First-principles data

With rVV10, we obtain for CdN₂F₂ in C2/m (remark: doubtful: the result may have an error that comes from the set-up or the analysis) a Γ-point frequency of the computational cell's topmost phonon branch of 2318 cm^-1.
Calculations on kesterite-type copper zinc tin sulphide with DFT (PBEsol) yield a V/N of 19.4 Å³ per atom. Experimentally, Cu2ZnSnS4 (I-4) has a volume of 20.02 Å³/atom (293 K, diffraction).
With TM, we obtain for manganese palladium bismuth antimonide (Mn₄Pd₄BiSb₃) in P4̄3m (remark: doubtful: it includes the strain energy of another functional's geometry) a formation energy per atom of -0.21 eV atom⁻¹.
Calculations on GeSbTe3 in P21/m (at 1 GPa) with LAK (remark: doubtful) yield a density of states within about 0.2 eV of the Fermi energy of 0.512 states/eV per atom.